Calculated properties

Formula	Space group	Case	Functional	Remark	Result	measured
CsCl-type LiAu	Pm-3m	-	PBEsol	-	D_calc 11.59 g/cm3; cell length a 3.080 Å	-
fcc Ag	-	-	SCC-DFTB (tight binding)	-	V/N 19.3 Å3/atom	volume = 16.87 Å³/atom (diffraction)
Si2P2O	Cmc21	(001) biaxial strain, ε_∥ = +2%, ε_⊥ = 0	PBE	-	hole effective mass (harmonic mean over directions) 0.962 m0; strain energy 5.474 meV per atom; average in-plane stress (tensile positive) 2.283 GPa	-
Co2NdGe	Pnma	-	PBE	-	enthalpy of formation -0.30 eV/atom	-
Mg3O2S	P-3m1	-	PBE	-	V/N 12.1 Å3/atom	-
Al6P5As	P3m1	biaxial ε_∥ = +2%, (0001) plane	AM05	-	calculated lowest direct band-gap energy E_dir 2.063 eV	-
ordered LiGa0.5Al0.5Ge	R3m	[11-20], [0001] shear strain component = +1.8%	PBE	-	average nearest-neighbor distance 2.603 Å; shortest Al–neighbor distance in the first coordination shell 2.600 Å; distance from aluminum to the furthest atom in its first coordination sphere 2.620 Å	-
NiPdSi2	Pmn21	(010) biaxial strain, ε_∥ = +2%, ε_⊥ = 0	LDA	-	average nearest-neighbor distance 2.346 Å; shortest Pd–neighbor distance in the first coordination shell 2.335 Å; distance from palladium to the furthest atom in its first coordination sphere 2.840 Å	-
monoclinic CsHSO4	-	-	HSE06@PBE	-	calculated bandgap 7.57 eV	-
Bi2FeDy4	I-42d	-	PBE	-	enthalpy of formation -0.37 eV/atom	-
Fe2VP2	Pbcm	-	PBE	-	enthalpy of formation -0.55 eV/atom	-
NiNaSi3O8	P-1	-	PBE+U	-	magnetic moment 0.00 μB per atom	-
rock-salt HfN	Fm-3m	-	rev-vdW-DF2	-	V/N 11.5 Å3/atom	volume = 11.53 Å³/atom (diffraction)
BiSbSeTe2	-	sheet, under an in-plane biaxial strain of -1.5%	PBEsol	-	CBM effective mass 0.09 m0	-
WMoN2	Pmma	-	PET-OMAD-S (machine-learned potential)	doubtful: the cells may differ in a second way, such as a distortion that only some of them made, so their differences needn't come from the stated change	energy relative to the Cm ordering 11.63 meV per atom	-
ordered Zr0.5Ti0.5Si	Pmn21	biaxial ε_∥ = -4.5%, (001) plane	PBE	-	distance from silicon to the furthest atom in its first coordination sphere 2.896 Å; strain along the (001) plane normal 2.603 %	-
LuF3	P-3m1	-	SevenNet-0 (machine-learned potential)	-	V/N 13.8 Å3/atom	-
ordered Ge0.25Si0.75O2	P312	P312 chemical order, 50% hetero-pairs	rigid-ion Morse (force field)	-	energy relative to the P3 ordering -0.058 meV per atom	-
GeHfO4	P63mc	-	PBE	-	CBM effective mass 0.74 m0	-
ReSnS4	P3m1	-	rev-vdW-DF2	-	cell length a 3.526 Å; c-axis length 11.45 Å; D_calc 5.836 g/cm3; average nearest-neighbor distance 2.491 Å; shortest Re–neighbor distance in the first coordination shell 2.430 Å; distance from rhenium to the furthest atom in its first coordination sphere 2.433 Å	-
Ge2Si	C2/m	-	GFN1-xTB (tight binding)	-	V/N 23.5 Å3/atom	-
Pt2GeSi	Pmc21	+0.75% uniaxial strain along [010]	PBEsol	-	V/N 15.8 Å3/atom	-
NiNaKF4	I4mm	-	PBE0	-	max. atomic spin moment m_s 1.728 μB	-
Co6WTa	P-6m2	-	PBEsol	-	density of states within about 0.2 eV of the Fermi energy 0.959 states/eV per atom	-
TiLaRbO4	I4mm	(100) biaxial strain, ε_∥ = -2.4%, ε_⊥ = 0	CHGNet 0.3.0 (machine-learned potential)	-	strain energy 8.334 meV per atom; average in-plane stress (tensile positive) -3.366 GPa	-
RuHfSr2O6	C2/m	-	r2SCAN	-	shortest Sr–neighbor distance in the first coordination shell 2.573 Å; distance from strontium to the furthest atom in its first coordination sphere 3.130 Å	-
WBi2O6	Cmce	[001] axis strained uniaxially by +1%	PBEsol	-	distance from oxygen to the furthest atom in its first coordination sphere 2.364 Å; mean transverse strain ε_trans -0.400 %	-
rock-salt GeSe	Fm-3m	-	PW91	-	longitudinal acoustic velocity (polycrystalline average) 4.629 km/s; polycrystalline shear wave velocity 2.836 km/s; Debye temperature derived from elastic moduli 328.8 K	-
Mn	Fm-3m	-	rev-vdW-DF2	-	density of states within about 0.2 eV of the Fermi energy 1.491 states/eV per atom; ⟨v_F⟩ 4.117 10⁵ m/s; isotropic shear modulus μ (Hill approximation) 126.2 GPa; Hill Young's modulus E_H 330.1 GPa; C11 391.6 GPa; C12 234.3 GPa	Mn (I-43m): shear modulus = 76.4 GPa, Young's modulus = 195 GPa
AlB5N6	P-6m2	-	LDA	doubtful: it includes the strain energy of another functional's geometry	enthalpy of formation -1.07 eV/atom	-
TaNb2TiC4	P2/m	[010] axis strained uniaxially by +2.4%	r2SCAN	-	density of states within about 0.2 eV of the Fermi energy 0.341 states/eV per atom; strain energy 9.769 meV per atom; axial stress under uniaxial loading (tensile positive) 11.48 GPa	-
Ni2Pt3Fe5	P4/mmm	-	PET-OMat-S (machine-learned potential)	-	softest optical mode frequency at q = 0 (negative if unstable) 46.19 1/cm	-